DFT results

With DFT-r2SCAN, we obtain for rhombohedral MgZnHfSnO6 (space group R3, no. 146) (+1.2% uniaxial strain along [0001]) an E_strain of 1.011 meV/atom and a uniaxial stress σ (positive in tension) of 2.602 GPa. Calculations on orthorhombic Fe2CoPt (space group Pmmm, no. 47) with DFT-PBE yield a magnetization M of 1.81 μB per atom. With PET-OMat-S (machine-learned potential), we obtain for orthorhombic Ta3CN2 (space group Ima2, no. 46) a cell volume per atom of 11.8 A^3/atom. Calculations on orthorhombic Y2Ni3Si5 (space group Ibam, no. 72) with DFT-PBE yield a cell volume per atom of 15.1 A^3/atom. With PET-OMAD-S (machine-learned potential), we obtain for alpha-Sn (+1.6% uniaxial strain along [001]) a cell volume per atom of 35.0 A^3/atom. Experiment gives unstrained Sn (Fd-3m) a volume of 34.19 Å³/atom (diffraction). Calculations on cubic CsPbCl3 (space group Pm-3m) with DFT-HSE06 yield a calculated smallest direct gap of 2.920 eV. Calculations on Pb5SeTe4 (space group R-3m) (-1.5% uniaxial strain along [11-20]) with DFT-PBEsol yield a unit-cell parameter c of 55.53 Å, a density of 8.385 g/cm3, an average nearest-neighbour interatomic distance of 3.163 Å, a smallest first-neighbour distance of lead of 3.068 Å, a longest Pb–neighbour distance in the first coordination sphere of 3.218 Å and an avg. transverse strain εT of 0.493 %. Calculations on monoclinic ordered Sc0.75In0.25N (space group C2/m, no. 12) (C2/m order with 46% unlike pairs) with DFT-r2SCAN yield a calculated band gap of 1.11 eV. Calculations on In4AlAs2Sb3 (space group R3m) with PET-OMAD-S+D3(BJ) (machine-learned potential) yield a ΔEf of -0.02 eV atom⁻¹. With DFT-PBEsol, we obtain for hexagonal ordered MgS0.5Se0.5 (space group P63mc, no. 186) (remark: without LO-TO splitting) a highest Γ-point phonon frequency of 383 cm^-1. Calculations on wurtzite LiBr (space group P63mc) with PET-OMAD-S (machine-learned potential) yield a bulk modulus B of 20 GPa. Measurements on LiBr (NaCl structure, Fm-3m) find a bulk modulus of 23.8 GPa (298 K, adiabatic). Calculations on InP with DFT-PBE yield a cell volume per atom of 26.5 A^3/atom. In the lab, it shows a volume of 25.27 Å³/atom (diffraction). With PBE+D3(BJ), we obtain for GaSb3Se4Te2 (space group R3m) (on the lattice of ScSb3Se4Te2) (remark: doubtful) a DOS near EF (about ±0.2 eV) of 0.078 states/eV per atom. With DFT-PBE, we obtain for monoclinic HfWO4 (space group P21, no. 4) (+3.6% uniaxial strain along [100]) a cell volume per atom of 11.3 A^3/atom. With DFT-PBEsol, we obtain for A-La2O3 (-1% biaxial strain in the (0001) plane) (remark: without LO-TO splitting) a highest Γ-point phonon frequency of 441 cm^-1. In the lab, unstrained La2O3 (P-3m1) shows a highest zone-centre phonon of 408 cm⁻¹ (single crystal, Raman spectroscopy). Calculations on orthorhombic PdS2 (space group Pbca, no. 61) (-1.6% biaxial strain in the (001) plane) with PBE+D3(BJ) yield a cell volume per atom of 18.2 A^3/atom. Measurements on unstrained PdS2 (Pbca) find a volume of 18.99 Å³/atom (diffraction).